LaNiBN in P4/nmm; PBE; cell volume per atom 13.2 A^3/atom [experimental value: volume = 13.29 Å³/atom (diffraction)]
Sc$_2$AsPO$_8$ in I-4m2; LDA; cell volume per atom 10.7 A^3/atom
Y$_3$GaAlN$_5$ in Cm; PET-MAD-S 1.6 (machine-learned potential); cell volume per atom 12.6 A^3/atom
TiNbC$_2$ in R-3m; PBEsol; cell volume per atom 10.5 A^3/atom
Ga$_4$Sb$_3$As in P-43m; PBEsol; cell volume per atom 27.1 A^3/atom
Hg$_3$SI in Pm-3m; r2SCAN; cell volume per atom 30.2 A^3/atom
GeSi$_3$ in P-4m2; PET-MAD-S 1.6 (machine-learned potential); cell volume per atom 20.8 A^3/atom
sphalerite ZnSe; SevenNet-l3i5+D3(BJ) (machine-learned potential); cell volume per atom 22.7 A^3/atom [experimental value: volume = 22.55 Å³/atom (diffraction)]
GeSiO$_4$ in P2$_1$; SevenNet-0+D3(BJ) (machine-learned potential); cell volume per atom 14.2 A^3/atom
Sc2InAl3Mg3O12 in Cm; SevenNet-0 (machine-learned potential); cell volume per atom 11.2 A^3/atom
ZnCdSSe in Pm; Stillinger-Weber (force field); cell volume per atom 23.7 A^3/atom
AuAsTe$_2$ in P3m1; PBEsol; cell volume per atom 30.5 A^3/atom
CuPt-ordered Ga$_2$PAs in R3m; r2SCAN+rVV10; cell volume per atom 21.3 A^3/atom
BaPbSr$_2$Hf$_4$O$_{12}$ in I4/mmm; MACE-MPA-0 (machine-learned potential); cell volume per atom 14.4 A^3/atom
rock salt InN; PBE+D3; cell volume per atom 12.8 A^3/atom [experimental value: InN (P63mc): volume = 15.39 Å³/atom (diffraction)]
YVAl$_6$ in I4mm; PBEsol; cell volume per atom 16.8 A^3/atom